Al5As4InP2 in Cm
functional: PET-MAD-S 1.6 (machine-learned potential)
θD from elastic constants: 378.8 K

Nb6SiW in Pm-3
functional: SevenNet-0 (machine-learned potential)
longitudinal wave speed cL in a polycrystal: 5.492 km/s
polycrystalline transverse sound velocity: 2.472 km/s
θD from elastic constants: 319.5 K

GaMn2O6V in R3
functional: CHGNet 0.3.0 (machine-learned potential)
V/N: 10.7 Å³/atom

As2CuO6 in P-1
functional: LMBJ
largest atomic spin magnetic moment: 0.811 μ_B

H6VO3F3 in R3m, at 6 GPa
functional: v2-sregTM
remark: doubtful
orientationally averaged effective hole mass (harmonic average): 5.491 m_e

CaO3Sb in R-3
functional: rev-vdW-DF2
ΔEf: -2.18 eV/atom

octafluoronaphthalene (C10F8)
functional: HSE06+D3(BJ)
V/N: 12.8 Å³/atom
measured: volume 11.76 Å³/atom (100 K, diffraction)

Ir4Pt5 in I4/mmm
functional: rVV10
calculated band gap Eg: 0.00 eV

orthorhombic zinc germanium nitride in Pna2_1, under uniaxial strain of +2% in the [001] direction, other dimensions fixed
functional: DFT (r2SCAN)
me*: 0.18 m_e

cesium tetrafluoromanganate(II) in I4/mmm
functional: WC
largest atomic spin magnetic moment: 4.403 μ_B

Al3GaSc2 in R-3m
functional: HSE03
density of states within about 0.2 eV of the Fermi energy: 0.470 states/eV per atom
Voigt–Reuss–Hill shear modulus: 71.57 GPa
Young's modulus E in the Hill approximation: 170.5 GPa
elastic tensor component C11: 187.0 GPa
elastic tensor component C12: 42.95 GPa
elastic tensor component C13: 47.86 GPa

Ni2Pt7 in P-31m, AFM stacking of FM (11-20) layers
functional: MS-PBEl
remark: doubtful: it includes the strain energy of another functional's geometry
total energy relative to the FM-initialised calculation: -5.32 meV per Ni atom

CuSn3Zn2O6 in Cmm2
functional: rev-vdW-DF2
V/N: 17.8 Å³/atom

Cd3PbS3Se in P4/mmm, in the Cd3HgS3Se lattice
functional: LDA+SOC
calculated band gap Eg: 0.00 eV

Au4BiIn2Sb in Amm2, uniaxial strain ∥ [010]: +0.8%
functional: DFT (PBEsol)
calculated band gap Eg: 0.00 eV

BiLa4S7 in P-4m2, at a pressure of 2 GPa
functional: PET-OMat-S (machine-learned potential)
V/N: 23.5 Å³/atom

HfMoSn2S8 in C2/m
functional: DFT (r2SCAN)
V/N: 23.0 Å³/atom

AuGaCl4 in I-4
functional: DFT (r2SCAN)
ΔEf: -0.88 eV/atom

Cl6HfTi in Fm-3m
functional: DFT (r2SCAN)
calculated band gap Eg: 0.00 eV

Al2BGaN4 in P2/m
functional: PET-OMat-S (machine-learned potential)
V/N: 8.4 Å³/atom

Ba2RuS6Sr in I4/m, at a pressure of 4.5 GPa
functional: DFT (PBEsol)
ΔV/V0: -6.073 %

Cu3NaS2 in R-3m
functional: hybrid DFT (HSE06)
remark: doubtful
calculated band gap Eg: 0.85 eV

GeNi9Sb2 in P4/mmm, uniaxial strain ∥ [001]: -2%
functional: PET-OMat-S (machine-learned potential)
strain-induced change in total energy: 2.260 meV per atom
axial stress under uniaxial loading (tensile positive): -2.906 GPa

Al3O2SY9 in P-3m1
functional: HISS
density of states within about 0.4 eV of the Fermi energy: 0.573 states/eV per atom